| crystal | space group | measured | functional | spin moment of Yb [μB] |
|---|---|---|---|---|
| pyrochlore ytterbium titanate | - | ordered moment 0.95 μB (for Yb, at 0.06 K, by neutron diffraction, on a powder) | PBE+D3 | 0.78 |
| Yb2CdS4 | Fd-3m | - | vdW-DF2 | 0.49 |